| Compound | Symmetry | System | Method | Cell volume per atom [Å^3/atom] | expt. |
|---|---|---|---|---|---|
| Li$_{2}$Ni$_{3}$Ba | P6/mmm | - | rev-vdW-DF2 | 15.7 | - |
| Al$_{3}$InP$_{2}$As$_{2}$ | Cm | - | MACE-MPA-0 (machine-learned potential) | 23.3 | - |
| 2H-CuYO$_{2}$ | - | at 10 GPa | SCAN+rVV10 | 14.2 | - |
| Al$_{3}$PAs$_{2}$ | I$\bar{4}$m2 | - | DFT-PBEsol | 22.0 | - |
| Sn$_{3}$SiGe$_{4}$ | Cm | +3% uniaxial strain along [001] | PET-OMat-S (machine-learned potential) | 28.5 | - |
| tantalum disilicide (TaSi$_{2}$) | Cmcm | - | DFT (LDA) | 14.5 | TaSi2 (P6422): volume 14.47 Å³/atom (diffraction) |
| Mg5HgO6 | Amm2 | - | DFT-PBEsol | 12.1 | - |
| TiZrHf$_{2}$S$_{4}$Se$_{4}$ | C2/m | - | SevenNet-0+D3(BJ) (machine-learned potential) | 21.9 | - |
| PbSnTeSe | P21/m | - | rVV10 | 32.2 | - |
| Ni$_{2}$SrP$_{2}$ | I4/mmm | - | DFT-PBEsol | 15.9 | - |
| Sn$_{3}$Si$_{6}$C | Imm2 | - | DFT-PBEsol | 21.5 | - |
| silver aluminium oxide (AgAlO$_{2}$) | I$\bar{4}$2d | - | DFT (r2SCAN) | 12.7 | AgAlO2 (P63/mmc): volume 11.09 Å³/atom (diffraction) |
| AlZnMgCa | F$\bar{4}$3m | at 4.5 GPa | hybrid DFT (HSE06) | 19.7 | - |
| ZrKCsF$_{6}$ | P312 | -1.5% biaxial strain in the (10-10) plane | DFT (LDA) | 20.8 | - |
| Ag$_{4}$Ta$_{3}$Sc | I4mm | - | SOGGA11 | 18.8 | - |
| In2Ga2PAs3 | R3m | at 1 GPa | DFT (LDA) | 23.9 | - |
| GaSrB$_{2}$O$_{6}$ | R$\bar{3}$ | -1% biaxial strain in the (0001) plane | r2SCAN+D4 | 11.2 | - |
| GaNi$_{3}$ | Pm$\bar{3}$m | - | r2SCAN+rVV10 | 11.0 | - |
| Be$_{4}$Na$_{4}$As$_{3}$P | Imm2 | - | DFT (r2SCAN) | 18.3 | - |
| Al$_{2}$PtIrMg$_{4}$ | P$\bar{6}$m2 | - | PET-OMat-S (machine-learned potential) | 17.9 | - |
| Pt$_{5}$W | P$\bar{6}$2m | at 3 GPa | CHGNet 0.3.0 (machine-learned potential) | 15.4 | - |
| MgNa$_{2}$SiS$_{4}$ | I$\bar{4}$2m | - | r2SCAN+D3(BJ)-ATM | 19.7 | - |
| epsilon-dititanium nitride | P4$_{2}$/mnm | - | HISS | 11.9 | volume 12.37 Å³/atom (diffraction) |
| ZrIrZnIn | F-43m | +1% uniaxial strain along [110] | optB88-vdW | 17.9 | - |